Simulation summary

1. Pb3SSeTe (space group I4mm, no. 107): GLLB-SC theoretical band gap 0.78 eV
2. Hf3Zr2S9Se (space group Cm, no. 8): rVV10 theoretical band gap 0.72 eV
3. MnBi (space group P63/mmc), (10-10) surface, 7.5 Å film: WC theoretical band gap 0.00 eV; vs lab value: bulk MnBi (low-temperature phase, NiAs type, P63/mmc): band gap = 0 eV (metallic, no gap)
4. MnCoO2 (space group P-3m1, no. 164): r²SCAN theoretical band gap 0.00 eV
5. Li4Cl3Br (space group R-3m, no. 166): LAK theoretical band gap 6.20 eV
6. Ga2AlN3 (space group P3m1, no. 156), (11-20)-oriented surface, 9.5 Å film: HSE06@PBE theoretical band gap 3.14 eV; vs lab value: Ga2AlN3 (alloy, P63mc): band gap = 4.09 eV (film, photoluminescence peak)
7. rock-salt LiCl (space group Fm-3m), (110) surface, 14.3 Å film: GGA-PBE theoretical band gap 5.21 eV; vs lab value: bulk LiCl (Fm-3m): optical gap = 8.6 eV (lowest absorption peak)
8. MoAg (space group P21/m, no. 11), (010)-oriented surface, 10.2 Å film: GGA-PBEsol theoretical band gap 0.00 eV
9. 1T-PtSe2 (space group P-3m1, no. 164), ultrathin sheet, 1 layer: LDA theoretical band gap 1.37 eV; vs lab value: PtSe2 (1T, P-3m1): optical gap = 0.83 eV (few layers, 2 layers, 4.5 K, spectroscopic ellipsometry)
10. Nb (space group Im-3m, no. 229), (111)-oriented surface, 9.4 Å film: optB88-vdW theoretical band gap 0.00 eV; vs lab value: bulk Nb (Im-3m): band gap = 0 eV (a metal, no gap)
11. thortveitite (Sc2Si2O7) (space group C2/m): HSE theoretical band gap 6.34 eV
12. InGaPAs (space group Pmn21): HSE06@PBE theoretical band gap 0.93 eV
13. rhombohedral Sb2Se3, ultrathin sheet, 2 layers: r2SCAN+rVV10 theoretical band gap 0.41 eV; vs lab value: bulk Sb2Se3 (orthorhombic, Pnma): band gap = 1.2 eV
14. CaFe2P2, (101) film, about 7 Å thick, with Sb for the outermost P: r²SCAN theoretical band gap 0.00 eV
15. InGaS2, ultrathin sheet: GGA-PBEsol theoretical band gap 2.04 eV
16. lonsdaleite (C) (space group P63/mmc, no. 194), (0001)-oriented surface, 8.3 Å film, hydrogen-capped: LDA theoretical band gap 2.54 eV; vs lab value: bulk C (diamond, Fd-3m): band gap = 5.4 eV (300 K)